DFT results

1. monoclinic NaCuNi2O6 in C2/m, #12, spin polarization neglected: r2SCAN density 4.47 g/cm³, cohesive energy per atom 4.07 eV per atom, density of states at the Fermi energy 0.748 per eV per atom
2. orthorhombic La2Co3Ge5 in Ibam, #72, spin polarization neglected: PBE density 7.69 g/cm³, cohesive energy per atom 4.80 eV per atom, density of states at the Fermi energy 0.84 per eV per atom
3. TiGeSi4O12 in I-4: r2SCAN magnetic moment per atom 0.00 μB per atom
4. tetragonal CsN3 in I4/mcm: r2SCAN density 3.33 g/cm³, E_compound − E_competing phases -20 meV/atom, cohesive energy per atom 3.95 eV per atom; vs expt.: density 3.5 g/cm³ (approximate)
5. tetragonal LaAgOSe in P4/nmm, #129: HSE06 calculated band gap 2.17 eV
6. tetragonal MnFeF6 in P4/mmm, #123: r2SCAN+U (remark: the magnetic order is undecided) magnetic moment per atom 0.12 μB per atom
7. monoclinic barium diphosphate in C2/m, #12: PBE mean atomic volume 17.2 Å3/atom; vs expt.: Ba2P2O7 (Pnma): volume 16.33 Å³/atom (298 K, diffraction)
8. tetragonal Li2HgSnSe4 in I-42m, #121: HSE06 calculated band gap 1.78 eV; vs expt.: Li2HgSnSe4 (Pmn21): band gap 1.93 eV (single crystal)